Calculated properties

* hexagonal Al<sub>4</sub>AsPSe<sub>3</sub> in No. 187: PBE density 3.752 g/cm3, mean NN distance 2.519 Å, lattice constant a 7.875 Å, c-axis length 3.714 Å, average nearest-neighbor distance at the 4-coordinate Se site 2.535 Å
* orthorhombic CoFe<sub>2</sub>H<sub>6</sub>Y in No. 38: PBEsol net magnetization 0.31 Bohr magnetons per atom
* TiSiO4 in F-43m: HSE06 computed band-gap energy 5.87 eV
* hexagonal MoRu in No. 187, -0.8% (0001) biaxial strain: PBEsol lowest optical phonon frequency at Γ (imaginary shown as negative) 142.1 cm-1
* Ca3ZnS4 in Pm-3m: r²SCAN density 3.002 g/cm3, mean NN distance 2.789 Å, lattice constant a 5.579 Å, average nearest-neighbor distance at the 6-coordinate S site 2.789 Å
* hexagonal carborundum in No. 194, uniaxial [11-20] strain of +1%: CHGNet 0.3.0 (machine-learned potential) average volume per atom 8.5 Å^3/atom; vs experimental value: unstrained SiC (24-layer polytype, R3m): volume = 10.37 Å³/atom (diffraction)
* PtNiSi in F-43m, +3% biaxial strain in the (110) plane: PBEsol density 11.19 g/cm3, mean NN distance 2.348 Å, distance from silicon to the closest atom in its first coordination shell 2.339 Å, d<sub>max</sub> from Si to its first coordination shell 2.438 Å, lattice strain perpendicular to the (110) planes -4.058 %
* high-temperature clinoenstatite (magnesium metasilicate): LDA average volume per atom 10.5 Å^3/atom; vs experimental value: MgSiO3 (Pbca): volume = 10.42 Å³/atom (diffraction)
* CaSrO4 in I422: r²SCAN average volume per atom 12.6 Å^3/atom
* rhombohedral InN<sub>5</sub>Sc<sub>4</sub> in No. 166: revTPSS computed minimum direct energy gap 1.413 eV
* monoclinic Ga<sub>2</sub>In<sub>6</sub>Se<sub>5</sub>Te<sub>3</sub> in No. 6: MACE-MPA-0+D3(BJ) (machine-learned potential) average volume per atom 30.5 Å^3/atom
* corundum-type gallium sesquioxide: PET-MAD-S 1.6 (machine-learned potential) bulk modulus K 222 GPa; vs experimental value: bulk modulus = 220 GPa (powder, synchrotron X-ray diffraction in a diamond-anvil cell)
* α-wolfram: PBE average volume per atom 16.0 Å^3/atom; vs experimental value: volume = 15.85 Å³/atom (298 K, diffraction)
* hexagonal zirconium(III) nitride in No. 194: SevenNet-0 (machine-learned potential) lowest optical phonon frequency at Γ (imaginary shown as negative) 84.38 cm-1
* cubic perovskite strontium titanium trioxide, -0.75% (001) biaxial strain: GW (G0W0@PBE) computed minimum direct energy gap 3.687 eV; vs experimental value: unstrained SrTiO3 (cubic perovskite, Pm-3m): smallest direct gap = 3.75 eV
* orthorhombic B<sub>3</sub>N<sub>4</sub>Sb in No. 44, under 3 GPa pressure: LDA density of states within about 0.2 eV of the Fermi energy 0.214 states/eV per atom
* tetragonal Co<sub>3</sub>Fe<sub>4</sub>Ni in No. 123, sheared by +2.25% between the [100] and [001] axes: LDA density of states within about 0.2 eV of the Fermi energy 1.064 states/eV per atom, spin polarization P close to the Fermi level -72.57 %, largest local magnetic moment (spin contribution) 2.658 μ_B
* monoclinic MoPt<sub>5</sub> in No. 8: LDA average volume per atom 14.7 Å^3/atom
* FePdCo2 in I4/mmm, -1.2% biaxial strain in the (001) plane: LDA density of states within about 0.2 eV of the Fermi energy 1.061 states/eV per atom, mean carrier speed at the Fermi energy 2.972 10⁵ m/s, spin polarization P close to the Fermi level -68.37 %, largest local magnetic moment (spin contribution) 2.666 μ_B
* hexagonal WO3 in P6/mmm, +0.5% uniaxial strain along [11-20]: MACE-MPA-0 (machine-learned potential) strain-induced change in total energy 0.369 meV/atom, uniaxial stress (tension positive) 1.518 GPa
* Ba2ZrPbO6 in Fm-3m: PBE electron effective mass m* 0.38 m₀
* cuprite (red copper oxide), +2.4% (001) biaxial strain: MACE-MPA-0 (machine-learned potential) lowest optical phonon frequency at Γ (imaginary shown as negative) 51.23 cm-1
* trigonal CSi<sub>5</sub> in No. 156, under 3 GPa pressure: GFN1-xTB (tight binding) average volume per atom 17.8 Å^3/atom
* monoclinic CdMg<sub>2</sub>O<sub>4</sub>Zn in No. 6: SevenNet-l3i5 (machine-learned potential) average volume per atom 13.4 Å^3/atom
* ZrV2SSe5 in P3m1, -2.4% biaxial strain in the (0001) plane: PBE+D3(BJ) net magnetization 0.17 Bohr magnetons per atom
* monoclinic Ge<sub>5</sub>P<sub>8</sub>Si in No. 6, under 3 GPa pressure: r²SCAN d<sub>max</sub> from Ge to its first coordination shell 2.346 Å, dilatation ΔV/V -4.459 %
* cubic NiPd in No. 227: PBEsol density 10.78 g/cm3, mean NN distance 2.620 Å, lattice constant a 7.410 Å
* rocksalt lead monosulfide: GW (G0W0@PBE) computed band-gap energy 0.49 eV; vs experimental value: band gap = 0.4 eV (galena)
* orthorhombic CGeSi<sub>4</sub> in No. 44: PBEsol average volume per atom 16.7 Å^3/atom
* trigonal Sb<sub>2</sub>SiZn in No. 156: PET-OMAD-S (machine-learned potential) formation energy per atom 0.12 eV atom⁻¹
* BaAlGa in P-6m2: PBEsol+D3(BJ) density of states within about 0.2 eV of the Fermi energy 0.735 states/eV per atom, mean carrier speed at the Fermi energy 2.918 10⁵ m/s, modulus of rigidity (Hill average) 26.85 GPa, Hill-averaged Young's modulus 66.65 GPa, single-crystal elastic constant C11 88.35 GPa, single-crystal elastic constant C12 37.42 GPa
* cubic CdTm in No. 221: PBE net magnetization 0.65 Bohr magnetons per atom